1. Nd$_{3}$Pr$_{5}$CoAl$_{3}$ (P6$_{3}$mc, no. 186): PBE lattice constant a 10.66 Å, lattice constant c 7.012 Å
2. TaO$_{2}$F (P4/mmm, no. 123), +1.5% uniaxial strain along [110], other dimensions held: PBEsol mean distance to the nearest neighbour 1.967 Å, shortest distance from O to its first shell of neighbours 1.946 Å, longest distance from O to its first shell of neighbours 1.946 Å
3. ordered Sc$_{0.25}$Ga$_{0.5}$Al$_{0.25}$N (P-42m, no. 111): PET-MAD-S 1.6 (machine-learned potential) shear modulus (Hill average) 85.50 GPa, Young's modulus (Hill average) 221.3 GPa, elastic constant C11 250.1 GPa, elastic constant C12 147.5 GPa, elastic constant C13 144.0 GPa, elastic constant C33 241.9 GPa
4. NbSe2, sheet: WC density of states within about 0.2 eV of the Fermi level 0.862 states/eV per atom
5. K$_{2}$TaBiO$_{6}$ (Fm-3m, no. 225): r2SCAN+D3(BJ)-ATM volume 13.4 Å³ per atom
6. omega-Ti: PBEsol bulk modulus 120 GPa [observed: bulk modulus = 111 GPa (polycrystal, resonant ultrasound)]
7. PbSnSSe (Amm2, no. 38), +1.6% uniaxial strain along [100], other dimensions held: r2SCAN+rVV10 hole mass (harmonic mean over directions) 0.173 m_e
8. Li$_{2}$NiAlO$_{4}$ (C2/m, no. 12), +0.75% biaxial strain in the (001) plane: PBEsol density of states within about 0.2 eV of the Fermi level 0.232 states/eV per atom, spin polarisation near the Fermi level 99.84 %, largest spin moment on one atom 0.736 μB, energy relative to the unstrained cell 0.613 meV/atom, mean in-plane stress, positive in tension 1.936 GPa
9. InSb (P4/mmm, no. 123), started as Cmmm: PBE (remark: doubtful: it includes the strain energy of another functional's geometry) formation energy 0.10 eV per atom [observed: InSb (F-43m): formation enthalpy = -0.161 eV/atom (298 K)]
10. InAuSb$_{2}$ (R3m, no. 160): PET-OMat-S (machine-learned potential) (remark: without LO-TO splitting) highest zone-center phonon frequency 150 cm⁻¹
11. Ga$_{6}$AlP$_{7}$ (R3m, no. 160): PBE (remark: doubtful) mean electron effective mass 0.30 electron masses
12. SrSc$_{2}$HfO$_{6}$ (Imm2, no. 44), +0.75% biaxial strain in the (001) plane: MACE-MPA-0+D3(BJ) (machine-learned potential) volume 12.8 Å³ per atom
13. NbMnC (I-4m2, no. 119): PBE density of states within about 0.2 eV of the Fermi level 0.625 states/eV per atom, spin polarisation near the Fermi level -24.05 %, largest spin moment on one atom 2.123 μB
14. PdMg2 (Fm-3m): rev-vdW-DF2 calculated band gap 0.00 eV
15. Mg4SSe3 (P-6m2): r2SCAN volume 23.7 Å³ per atom
16. ScBi$_{2}$SbTe$_{6}$ (R3m, no. 160): LDA formation energy -0.44 eV per atom
17. Zr2Fe3Ge (P63/mmc), no spin: PBE volume 14.4 Å³ per atom
18. LiCdP (F-43m, no. 216), on the lattice of LiZnP: PBE+D3 hole mass (harmonic mean over directions) 0.207 m_e
19. SnPtSe4, sheet, on the lattice of SnPtS4: LDA electron affinity 4.84 eV
20. TiSi$_{2}$O$_{6}$ (C222, no. 21), at 4 GPa: rev-vdW-DF2 hole mass (harmonic mean over directions) 1.930 m_e
21. ordered Ba$_{0.5}$Sr$_{0.5}$ZrO$_{3}$ (Amm2, no. 38), +1.5% uniaxial strain along [010], other dimensions held: PBEsol hole mass (harmonic mean over directions) 1.299 m_e, energy relative to the unstrained cell 2.560 meV/atom, uniaxial stress, positive in tension 4.074 GPa
22. ZrSSe, 2D sheet, +0.5% biaxial strain in its plane: HSE06@PBE calculated band gap 1.59 eV
23. AgPd$_{2}$FeO$_{4}$ (C2/m, no. 12), -3% biaxial strain in the (001) plane: PBE net magnetic moment 0.25 μB per atom
24. LaYCo$_{4}$P$_{4}$ (C2/m, no. 12): PBE volume 14.7 Å³ per atom